Computed values

## LiNbO3-type ZnSnO3 (space group R3c), +4.5% uniaxial strain along [1-100]
PBEsol results
remark: without LO-TO splitting
highest optical phonon frequency at Γ: 656 cm⁻¹

## Ca₆SSe₃Te₂ (space group No. 12)
r2SCAN results
remark: without LO-TO splitting
highest optical phonon frequency at Γ: 254 cm⁻¹

## SrZrSeO6 (space group P312)
r2SCAN results
remark: without LO-TO splitting
highest optical phonon frequency at Γ: 693 cm⁻¹

## In₅GaP₆ (space group No. 21)
PBEsol results
remark: without LO-TO splitting
highest optical phonon frequency at Γ: 343 cm⁻¹

## Si₅C₃Ge₂ (space group No. 119), (001) plane strained biaxially by -1.6%
r2SCAN results
remark: without LO-TO splitting
highest optical phonon frequency at Γ: 747 cm⁻¹

## W₂TaMo₃ (space group No. 99)
PET-OMat-S (machine-learned potential) results
remark: without LO-TO splitting
highest optical phonon frequency at Γ: 259 cm⁻¹

## BaGeAs₂O₈ (space group No. 12), (001) plane strained biaxially by -1%
HSE06 results
remark: without LO-TO splitting
highest optical phonon frequency at Γ: 969 cm⁻¹

## SrAl4S7 (space group C2/c), +2% uniaxial strain along [010]
PBEsol results
remark: without LO-TO splitting
highest optical phonon frequency at Γ: 515 cm⁻¹

## Tl₃VSe₄ (space group No. 217)
r2SCAN results
remark: without LO-TO splitting
highest optical phonon frequency at Γ: 374 cm⁻¹
observed: highest zone-centre phonon = 365.9 cm⁻¹ (300 K, Raman)

## HgCd₂S₂Te (space group No. 156)
Stillinger-Weber (force field) results
remark: without LO-TO splitting
highest optical phonon frequency at Γ: 361 cm⁻¹

## Cs2KInBr4 (space group P2/m), at 6 GPa
r2SCAN results
remark: without LO-TO splitting
highest optical phonon frequency at Γ: 188 cm⁻¹

## YSn2N3 (space group I4/mmm)
PET-MAD-S 1.6 (machine-learned potential) results
remark: without LO-TO splitting
highest optical phonon frequency at Γ: 431 cm⁻¹

## HgMg₃S₂Te₂ (space group No. 156)
MACE-MPA-0 (machine-learned potential) results
remark: without LO-TO splitting
highest optical phonon frequency at Γ: 347 cm⁻¹

## Ca₂MgTe₂S (space group No. 71)
r2SCAN results
remark: without LO-TO splitting
highest optical phonon frequency at Γ: 243 cm⁻¹

## Ta₄RhAu₃ (space group No. 139)
HSE06 results
remark: without LO-TO splitting
highest optical phonon frequency at Γ: 198 cm⁻¹

## VPtGa (space group No. 194)
HSE06 results
remark: not the ground state; doubtful; without LO-TO splitting
highest optical phonon frequency at Γ: 252 cm⁻¹

## RuAsO4 (space group I41md)
PBEsol results
remark: without LO-TO splitting
highest optical phonon frequency at Γ: 759 cm⁻¹

## Y₂InO (space group No. 166)
SevenNet-l3i5 (machine-learned potential) results
remark: without LO-TO splitting
highest optical phonon frequency at Γ: 243 cm⁻¹

## cubic ReO3 (space group Pm-3m), at 12 GPa
PET-OMAD-S (machine-learned potential) results
remark: without LO-TO splitting
highest optical phonon frequency at Γ: 803 cm⁻¹

## Hf₂PtS₆ (space group No. 164)
optB88-vdW results
remark: without LO-TO splitting
highest optical phonon frequency at Γ: 337 cm⁻¹

## ScTaN2O (space group Pmc21)
PBEsol results
remark: without LO-TO splitting
highest optical phonon frequency at Γ: 919 cm⁻¹

## Cu4HfTe4 (space group I-42m)
PET-OMAD-S (machine-learned potential) results
remark: without LO-TO splitting
highest optical phonon frequency at Γ: 215 cm⁻¹

## ordered Cs₀.₅Na₂.₅Bi (space group No. 156)
PET-MAD-S 1.6 (machine-learned potential) results
remark: without LO-TO splitting
highest optical phonon frequency at Γ: 200 cm⁻¹

## Ni4ZnSb (space group C2/m)
HSE06 results
remark: without LO-TO splitting
highest optical phonon frequency at Γ: 253 cm⁻¹

## gallium(III) arsenide (space group No. 136), (001) plane strained biaxially by +1.2%
LDA results
remark: without LO-TO splitting
highest optical phonon frequency at Γ: 282 cm⁻¹
observed: unstrained GaAs (F-43m): highest zone-centre phonon = 267.5 cm⁻¹ (zone-centre TO phonon)

## LaCuAs2 (space group R-3m)
PET-MAD-S 1.6 (machine-learned potential) results
remark: without LO-TO splitting
highest optical phonon frequency at Γ: 132 cm⁻¹

## distrontium stannate (space group No. 64), under 5 GPa
r2SCAN results
remark: without LO-TO splitting
highest optical phonon frequency at Γ: 816 cm⁻¹

## RbMg₄Sb₃ (space group No. 123)
LC-ωPBE+SOC results
remark: without LO-TO splitting
highest optical phonon frequency at Γ: 295 cm⁻¹

## ZrRhPdAu (space group No. 47), [010] axis strained uniaxially by +0.8%
HSE06 results
remark: without LO-TO splitting
highest optical phonon frequency at Γ: 195 cm⁻¹

## Mo3Pd (space group Pm-3n)
PBEsol results
remark: without LO-TO splitting
highest optical phonon frequency at Γ: 254 cm⁻¹

## Ga₅N₃As₂ (space group No. 160), (101̄0) plane strained biaxially by -2%
PBEsol results
remark: without LO-TO splitting
highest optical phonon frequency at Γ: 648 cm⁻¹

## CdCuSb₂ (space group No. 38)
PBEsol results
remark: without LO-TO splitting
highest optical phonon frequency at Γ: 196 cm⁻¹